[PBEsol] Al3Pt2 (space group No. 164): V/N = 15.9 Å³/atom
[PBEsol] GaAlN2 (space group P3m1), (11-20) surface, 6.3 Å film: CBM depth below vacuum = 3.65 eV
[HSE06] CdSe2Zn (space group No. 160): calculated electronic band gap = 1.60 eV [observed: CdSe2Zn (alloy, F-43m): band gap 2.1 eV (experimental value quoted from Adachi's 2009 compilation)]
[PBEsol] SnGe9 (space group R3m), In substituting for Sn, 1 in 4: substitution energy E_sub = 0.21 eV
[LDA] MgCd4ZnSe3S3 (space group Pm): harmonic average of the effective mass of holes over crystal directions = 0.265 m_0, energy of mixing ΔE_mix (reference states: MgCd4ZnSe6 and MgCd4ZnS6, both in space group Pm) = 7.453 meV per atom
[HSE06] InN (indium nitride): calculated electronic band gap = 0.56 eV [observed: band gap 0.7 eV (approximate)]
[GFN1-xTB (tight binding)] CGe4Si4Sn (space group No. 8), neutral Ge vacancy (site 4 of 4), calculated in a cell of 30 atoms: mean density of states in a window of roughly ±0.4 eV centred on EF = 0.340 states/eV per atom
[PET-MAD-S 1.6 (machine-learned potential)] CHf5N5Zr (space group No. 8): V/N = 11.9 Å³/atom
[PBEsol] Mg3S2Se (space group P3m1), Au substituting for Mg (next to 3 S and 1 Se), 1 in 12 (remark: doubtful): total spin moment per cell = 0.908 μB, largest single-site spin moment (m_max) = 0.245 μB
[PBE+D3(BJ)] Se (selenium) (space group No. 152), neutral Se self-interstitial, calculated in a cell of 27 atoms: largest displacement of a host atom = 1.143 Å
[HSE06] As3Nb2P, (010) surface slab, approximately 8 Å thick, indexed in the unit cell of the ordered structure: calculated electronic band gap = 0.00 eV
[LDA] CsCl-type RuSi (space group Pm-3m) (remark: doubtful: it includes the strain energy of another functional's geometry): E_f = -0.68 eV atom⁻¹ [observed: RuSi (phase not stated): formation enthalpy -84.5 kJ/mol (298 K)]
[PBEsol] AgLiSe (space group No. 4), (100) surface plane, 12.3 Å thick film: CBM depth below vacuum = 3.65 eV
[PBEsol] CoTi (space group No. 221), (110) surface plane, 16.6 Å thick film (remark: doubtful): mean density of states in a window of roughly ±0.2 eV centred on EF = 0.958 states/eV per atom, largest single-site spin moment (m_max) = 0.690 μB
[MACE-MPA-0 (machine-learned potential)] Ge2Sc2SeTe4 (space group Cm), Zn substituting for Sc (next to 2 Se and 4 Te), 1 in 8: substitution energy E_sub = 2.38 eV
[LDA] Sc2InN3 (space group Immm), (001) surface, 4.8 Å film: work function φ = 4.02 eV